First-principles data

BiCr$_{2}$ in #139 by PBE (remark: doubtful) => calculated band gap 0.00 eV
rock-salt InN, fixed HfN cell by PBE (remark: without LO-TO splitting) => top optical phonon 363 cm⁻¹ [experiment: InN (F-43m): highest zone-centre phonon 457 cm⁻¹ (film, Raman scattering)]
MoReS$_{2}$Te$_{2}$, nanosheet, uniaxially strained by +1.2% along a shortest lattice vector by PBEsol (remark: doubtful) => work function 3.74 eV
TaNbO4 in Cmmm by LAK => calculated band gap 0.00 eV
In3GaN4 in Pm by SevenNet-0 (machine-learned potential) => volume 14.9 Å³ per atom
P2Se5 in Fdd2 by MACE-MPA-0 (machine-learned potential) (remark: without LO-TO splitting) => top optical phonon 498 cm⁻¹
AlGa$_{2}$InO$_{6}$ in #146 by PBEsol => energy of formation -2.13 eV per atom
Ge$_{2}$SnZr in #115 by RPBE (remark: without LO-TO splitting) => top optical phonon 217 cm⁻¹
Ta3NbO10 in Amm2, -3.6% biaxial strain in the (001) plane by PBE => mean electron mass 1.27 electron masses
B$_{4}$PSb$_{3}$ in #215 by PBEsol => hole mass (harmonic mean over directions) 0.354 m_e
calcite-type BFeO$_{3}$, alternating spin-up and spin-down (0001) planes by LDA => volume 8.4 Å³ per atom [experiment: BFeO3 (R-3c): volume 8.95 Å³/atom (diffraction)]
Hf3SiO8 in C2/m by PBE => mean electron mass 0.68 electron masses
MoN$_{7}$W$_{6}$ in #8, -0.5% [010] uniaxial strain by PBE => volume 10.3 Å³ per atom
TiGaAl in I41md, +2% uniaxial strain along [001] by PBEsol => lattice constant a 3.881 Å, lattice constant c 24.60 Å, density 5.183 g/cm³, mean distance to the nearest neighbour 2.687 Å, shortest distance from Ti to its first shell of neighbours 2.688 Å, longest distance from Ti to its first shell of neighbours 3.059 Å
CuSe3 in P4/mmm by LDA => volume 20.2 Å³ per atom
GaInSe$_{2}$, nanosheet, +2.4% in-plane biaxial strain by PBE => calculated smallest direct gap 1.121 eV
AsCuZn in #216 by PBEsol => density 6.886 g/cm³, mean distance to the nearest neighbour 2.518 Å, lattice constant a 5.815 Å, mean distance from the Cu site to its 4 nearest neighbours 2.518 Å [experiment: a = 5.87 Å (C1)]
Cs4BiVCl12 in R-3m by MACE-MPA-0 (machine-learned potential) => energy of formation -1.63 eV per atom
C$_{3}$NbTaTi in #107, (001) in-plane biaxial strain of -0.8% by r2SCAN => strain normal to the (001) plane 0.328 %
S$_{4}$Tl$_{2}$ZnZr in #12, (001) in-plane biaxial strain of +3% by HSE06@PBE => calculated smallest direct gap 1.846 eV
HfO$_{4}$Si in #115 by HSE06 => calculated smallest direct gap 4.004 eV
δ-NTa in #225 by LDA => volume 10.4 Å³ per atom [experiment: NTa (P6/mmm): volume 11.31 Å³/atom (diffraction)]
O$_{6}$Pb$_{2}$ScTa in #25 by HSEsol => calculated smallest direct gap 3.730 eV
N$_{3}$NbTaTi in #44 by PBE (remark: doubtful: it includes the strain energy of another functional's geometry) => energy of formation -1.21 eV per atom